Computed values

Crystal & Space group & Case & measured & Functional & Calculated energy gap [eV] \\
\hline
orthorhombic ScTaH₂ & Pmmm & +1.5% biaxial strain parallel to (001) & - & GGA-PBEsol & 0.00 \\
wurtzite CdSe & - & - & band gap 1.74 eV (hexagonal) & HSE06@PBE & 1.44 \\
rhombohedral Co₄GeSi₃ & R3 & uniaxial strain ∥ [0001]: +1% & - & r²SCAN & 0.00 \\
TaNbTiN3 & P-6m2 & +1% uniaxial strain along [11-20] & - & GGA-PBEsol & 0.00 \\
Mo2Cu & P-3m1 & on the lattice of Co2Cu & - & GGA-PBEsol & 0.00 \\
trigonal LaYO₃ & P3m1 & lattice parameters set to LaScO₃ values & - & GGA-PBE & 4.24 \\
cubic InN & F4̄3m & -4.5% biaxial strain parallel to (001) & unstrained InN (zincblende, F-43m): band gap 0.61 eV (direct) & PBE+D3 & 0.00 \\
Ba2CdB6O12 & R-3 & - & band gap 4.59 eV (powder, UV-vis-NIR diffuse reflectance) & HSE06@PBE & 6.00 \\
monoclinic ScTaCl₈ & P2 & [010], [100] shear strain component = +2.25% & - & r2SCANh & 3.04 \\
cubic InF₃ & Pm3̄m & -3.6% (001) biaxial strain, out-of-plane dimension fixed & unstrained InF3 (R-3c): band gap 8.2 eV & r²SCAN & 5.27 \\
VSnS₄ & - & freestanding sheet & - & GGA-PBEsol & 0.00 \\
GeSiO4 & P3 & P3 order with 50% unlike pairs & - & GGA-PBEsol & 3.60 \\